Calculated properties

According to GGA-PBE, SrCaTiSnO6 (space group I-4, #82) has a lattice parameter a of 5.585 Å, a c lattice constant of 8.079 Å, a mass per unit volume of 5.143 g/cc and a mean nearest-neighbor separation of 2.095 Å.
At the GGA-PBE level, cubic BaMoO3 (at 5 GPa) shows a lattice parameter a of 4.024 Å, a mass per unit volume of 7.167 g/cc, a mean nearest-neighbor separation of 2.179 Å, a shortest Mo–X distance (X in the first shell) of 2.012 Å, a maximum distance from Mo to its first-shell neighbors of 2.012 Å and a relative change in volume ΔV/V0 of -2.624 %. When BaMoO3 (perovskite type, Pm-3m) at ambient pressure is measured, a = 4.04 Å and the density is 7.079 g/cm³ (X-ray cell volume).
At the GGA-PBEsol level, CuAu-I ordered InGaAs2 shows a lattice parameter a of 4.146 Å, a c lattice constant of 5.900 Å, a mass per unit volume of 5.476 g/cc, a mean nearest-neighbor separation of 2.512 Å, a shortest Ga–X distance (X in the first shell) of 2.478 Å and a maximum distance from Ga to its first-shell neighbors of 2.478 Å.
According to GGA-PBEsol, Ag2CuSn intermetallic (space group Pmm2, #25) (uniaxially strained by +1% along [010]) has a lattice parameter a of 4.604 Å, a unit-cell edge length b of 5.913 Å, a c lattice constant of 4.954 Å, a mass per unit volume of 9.802 g/cc, a mean nearest-neighbor separation of 2.817 Å and a shortest Cu–X distance (X in the first shell) of 2.817 Å.
At the PBE+U level, SrCuNiF6 (space group P-31c) shows a lattice parameter a of 5.347 Å and a c lattice constant of 10.50 Å.
At the GGA-PBE level, AlAg intermetallic (space group P4/mmm, #123) shows a lattice parameter a of 2.871 Å, a c lattice constant of 12.43 Å, a mass per unit volume of 6.557 g/cc, a mean nearest-neighbor separation of 2.836 Å and a smallest separation between any silver atom and another atom of 2.819 Å.
At the GGA-PBE level, CuCoS2 (space group P-6m2) shows a lattice parameter a of 3.732 Å, a c lattice constant of 16.40 Å, a mass per unit volume of 4.700 g/cc and a mean nearest-neighbor separation of 2.183 Å.
At the r²SCAN level, H2MnFeO4 (space group Pmc21) (-1% uniaxial strain along [010]) shows a lattice parameter a of 3.057 Å, a unit-cell edge length b of 4.491 Å, a c lattice constant of 9.776 Å, a mass per unit volume of 4.375 g/cc, a mean nearest-neighbor separation of 1.392 Å and a shortest H–X distance (X in the first shell) of 0.992 Å.
According to GGA-PBEsol, Ge3Si (space group R3m, #160) (biaxially strained by -0.75% in the (0001) plane) has a lattice parameter a of 3.933 Å, a c lattice constant of 19.46 Å, a mass per unit volume of 4.701 g/cc, a mean nearest-neighbor separation of 2.405 Å, a shortest Si–X distance (X in the first shell) of 2.395 Å and a maximum distance from Si to its first-shell neighbors of 2.403 Å.
At the PBE+D3(BJ) level, the tungsten molybdenum tantalum sulfide WMoTa2S8 (space group P3m1, #156) (biaxially strained by -1.5% in the (0001) plane) shows a lattice parameter a of 3.179 Å, a c lattice constant of 24.13 Å, a mass per unit volume of 7.062 g/cc, a mean nearest-neighbor separation of 2.424 Å, a shortest S–X distance (X in the first shell) of 2.404 Å and a maximum distance from S to its first-shell neighbors of 2.442 Å.
According to GGA-PBE, Ti4VCN4 (space group R3m, #160) has a lattice parameter a of 2.996 Å, a c lattice constant of 36.66 Å, a mass per unit volume of 5.426 g/cc and a mean nearest-neighbor separation of 2.105 Å.
According to GGA-PBE, SnSi5C6 (space group R3, #146) (uniaxially strained by -2.25% along [1-100]) has a lattice parameter a of 5.418 Å, a c lattice constant of 15.67 Å, a mass per unit volume of 4.085 g/cc, a mean nearest-neighbor separation of 1.904 Å, a shortest Si–X distance (X in the first shell) of 1.857 Å and a maximum distance from Si to its first-shell neighbors of 1.979 Å.
At the PBE+U level, Ag2MnSiO4 (space group Pmn21) shows a lattice parameter a of 6.377 Å, a unit-cell edge length b of 6.368 Å and a c lattice constant of 5.518 Å.
According to GGA-PBE, wurtzite AlSb (space group P63mc) has a lattice parameter a of 4.395 Å, a c lattice constant of 7.232 Å, a mass per unit volume of 4.084 g/cc, a mean nearest-neighbor separation of 2.696 Å, a shortest Al–X distance (X in the first shell) of 2.696 Å and a maximum distance from Al to its first-shell neighbors of 2.706 Å. In experiments on AlSb (sphalerite, F-43m), the density is 4.218 g/cm³.
At the GGA-PBE level, tin dioxide (SnO2) (space group P6222, #180) shows a lattice parameter a of 6.033 Å, a c lattice constant of 6.648 Å, a mass per unit volume of 3.583 g/cc, a mean nearest-neighbor separation of 1.951 Å and a smallest separation between any tin atom and another atom of 1.951 Å. Experimentally, SnO2 (phase not stated) has a density of 6950 kg/m³ (tetragonal).
According to rev-vdW-DF2, 1T-SnSe2 (space group P-3m1) has a lattice parameter a of 3.866 Å, a c lattice constant of 6.090 Å, a mass per unit volume of 5.829 g/cc and a mean nearest-neighbor separation of 2.746 Å. In experiments on it, a = 3.808, c = 6.129 Å (powder X-ray diffraction) and the density is 6.01 g/cm³ (trigonal).